Calculated properties

GGA-PBE run on tetragonal CrMnTe₂ (space group P4/mmm, tetragonal) finished: lowest optical phonon at the zone centre (negative if imaginary) = 46.17 cm⁻¹
GGA-PBEsol run on GeSiO4 (space group Cmmm), N substituting for O (next to 1 Ge and 2 Si), under +2% of biaxial strain in the (001) plane ({001} on the underlying tetragonal axes), 6.25% N finished: calculated widest gap near the Fermi level = 1.665 eV, calculated gap between filled and empty levels = 0.662 eV
r2SCAN meta-GGA run on Hf₂ZrPtS₈, sheet finished: electron affinity = 5.38 eV
HSE06@PBE run on luzonite AlGa3As4 (space group P-43m) finished: calculated widest gap near the Fermi level = 1.467 eV, calculated gap between filled and empty levels = 1.467 eV; vs experimental value: Ga0.75Al0.25As (alloy, F-43m): band gap 1.81 eV (film, 300 K, direct, reflectivity)
GGA-PBE run on monoclinic Cs₂PdI₂F₄ (space group C2/m, monoclinic), (100) face, 4.4 Å slab finished: calculated band gap = 0.81 eV
r2SCAN meta-GGA run on beta-Ga₂O₃ (space group C2/m, monoclinic), neutral gallium vacancy (VGa) (6-fold site), 30-atom host supercell finished: mean outward shift of the defect site's first shell of neighbours = 0.192 Å, largest shift of a host atom = 0.386 Å
DFT-LDA run on NbWMo2S8 (space group P3m1), Sb substituting for Mo (site 2 of 2), 1 in 6 (remark: doubtful: it includes the strain energy of another functional's geometry) finished: substitution energy = 5.40 eV
HSE06@PBE run on chalcopyrite AgGaS2 (space group I-42d), (110) surface, 6.1 Å film finished: electron affinity = 3.72 eV
GGA-PBEsol run on CoAg (space group P4/nmm), (110) surface, 3.9 Å film finished: density of states within about 0.2 eV of the Fermi level = 0.906 states/eV per atom, spin polarisation near the Fermi level = -71.06 %, largest spin moment on one atom = 1.871 μB
GGA-PBEsol run on hexagonal La₂CuSi₃ (space group P6̄m2, hexagonal), strontium incorporated on the lanthanum sublattice (SrLa), on 1 of 8 sublattice sites finished: substitution energy = 1.12 eV
GGA-PBEsol run on monoclinic AlTaO₄ (space group C2/m, monoclinic), chlorine incorporated on the oxygen sublattice (ClO) (site 1 of 4), on 1 of 24 sublattice sites finished: lattice constant a = 12.19 Å, lattice constant b = 3.895 Å, lattice constant c = 6.398 Å, mean distance from the doped site to its 3 nearest neighbours = 2.468 Å, change in volume per atom = 2.762 %
r2SCAN meta-GGA run on trigonal CdHgSeTe (space group P3m1, trigonal), (112̄0) face, 4.6 Å slab finished: mean distance to the nearest neighbour = 2.623 Å, distance between the film's outermost nuclei = 2.987 Å, shortest distance between two atoms = 2.571 Å
PBE+D3(BJ) run on hexagonal Ga₂TeSe (space group P6₃mc, hexagonal), sheet, 2L finished: hole mass (harmonic mean over directions) = 0.208 m_e
MACE-MPA-0 (machine-learned potential) run on orthorhombic TaWN₂ (space group Imm2, orthorhombic), neutral nitrogen vacancy (VN), 32-atom cell, chemical potentials of the pure elements finished: formation energy = 2.19 eV
GGA-PBE run on antiferrodistortive SrTiO₃, (100) face, 5.6 Å slab finished: ionization energy = 5.44 eV; vs experimental value: SrTiO3 (cubic perovskite, Pm-3m): ionisation energy 7.5 eV ((001) face, photoelectron spectroscopy)
HSE06@PBE run on rutile HfO₂ finished: calculated smallest direct gap = 5.735 eV; vs experimental value: HfO2 (phase not stated): smallest direct gap 5.9 eV